Calculated properties

Calculations on Na4Li4HfSnO8 (space group P-1, #2) with HLE16 (remark: doubtful) yield a mh* (harmonic average over directions) of 2.107 m_0.
Calculations on SmAg2Zn (space group R-3m, #166) with r2SCAN yield a volume per atom of 22 Å³/atom.
Calculations on MnNi5Cu2 (space group I4/mmm, #139) (at 8 GPa) with PBEsol yield a volume per atom of 10 Å³/atom.
Calculations on Nb4CrFe3 (space group P4/mmm) with r2SCAN yield a near-Fermi-level density of states (DOS, window half-width ≈ 0.2 eV) of 0.777 states/eV per atom, a near-EF spin polarization of 27.76 % and a max. atomic spin moment ms of 2.007 μB.
Calculations on Ca5B3O9F (space group Cm, #8) (strained +4.5% in shear between [100] and [010]) with PET-OMat-S (machine-learned potential) yield an energy relative to the unstrained structure of 3.962 meV/atom and a shear stress of 2.155 GPa.
Calculations on Sc4S4TeSe (space group C2/m) with r2SCAN+D3(BJ) yield a volume per atom of 23 Å³/atom.
With PBEsol, we obtain for Y3AlO6 (space group R3, #146) (at 3 GPa) a lattice parameter a of 5.499 Å, a unit-cell parameter c of 14.00 Å, a density of 5.296 g/cc, an avg. NN distance rNN of 2.016 Å, a smallest first-neighbour distance of aluminum of 1.924 Å and a maximum first-shell Al–neighbour separation r_max of 1.964 Å.
Calculations on PtNb2Te6 (space group C2/m) (at 2 GPa) with LDA yield a near-Fermi-level density of states (DOS, window half-width ≈ 0.2 eV) of 0.263 states/eV per atom.
With HSE06, we obtain for Ba3Ag2P4 (space group C2/m, #12) an E_form of -0.8 eV per atom.
Calculations on CBr4N2S3 (space group Pna21, #33) with HSE06+D3(BJ) yield a calculated minimum direct energy gap of 2.263 eV.
Calculations on KLa2NbO6 (space group C2/m, #12) with r2SCAN yield a lattice parameter a of 12.76 Å, a cell length b of 5.784 Å, a unit-cell parameter c of 8.892 Å, a density of 5.329 g/cc, an avg. NN distance rNN of 2.131 Å and a conventional unit-cell parameter β of 106.1 °.
Calculations on NiCu4 (space group P42/m, #84) (at 4 GPa) with LDA (VWN) yield a near-Fermi-level density of states (DOS, window half-width ≈ 0.4 eV) of 0.492 states/eV per atom.
Calculations on MgGe6 (space group Cmcm, #63) with r2SCAN yield a volume per atom of 22 Å³/atom.
Calculations on an atomically thin sheet of MoSn3Se8 with v2-sregTM (remark: not the ground state) yield a near-Fermi-level density of states (DOS, window half-width ≈ 0.2 eV) of 0.289 states/eV per atom, a near-EF spin polarization of 36.81 % and a max. atomic spin moment ms of 0.983 μB.
Calculations on Cl (elemental chlorine) (space group Cmce, #64) (+2.25% [100] uniaxial strain, lateral dimensions fixed) with HSE06+D3 yield a calculated minimum direct energy gap of 4.404 eV, an energy relative to the unstrained structure of 0.192 meV/atom and a uniaxial stress (tension positive) of 0.157 GPa.
Calculations on Y3GeS2 (space group C2/c, #15) with vdW-DF3-opt2 yield a near-Fermi-level density of states (DOS, window half-width ≈ 0.4 eV) of 0.284 states/eV per atom.
With HSE06, we obtain for triclinic CaGe2O5 (remark: doubtful: it includes the strain energy of another functional's geometry) an E_form of -2.2 eV per atom.
Calculations on Ga2Al2PSb3 (space group P1, #1) (ordered, space group P1, 42% unlike pairs) with PET-OMAD-S+D3(BJ) (machine-learned potential) yield an E_form of -0.1 eV per atom.
Calculations on Ge5Si4C (space group Imm2) (+0.5% biaxial strain in the (001) plane) with PBEsol yield a volume per atom of 19 Å³/atom.
Calculations on yttrium monoaluminate perovskite with PET-OMat-S (machine-learned potential) yield a volume per atom of 10 Å³/atom. Experiment gives YAlO3 (P63/mmc) a volume of 12.34 Å³/atom (diffraction).
With r2SCAN, we obtain for VW4C3 (space group I4/mcm, #140) a near-Fermi-level density of states (DOS, window half-width ≈ 0.4 eV) of 0.444 states/eV per atom.
Calculations on TaPt3Se8 (space group C2/m, #12) (+1.6% [001] uniaxial strain, lateral dimensions fixed) with LDA yield a near-Fermi-level density of states (DOS, window half-width ≈ 0.4 eV) of 0.311 states/eV per atom.
With HSE12s, we obtain for Ti2TaMoNi2 (space group P4mm) a lowest optical-branch frequency at the BZ center (negative for an imaginary mode) of -65.17 1/cm.
Calculations on Pb3Mg3SSe5 (space group P3m1, #156) with HSE06 yield an E_form of -1.0 eV per atom.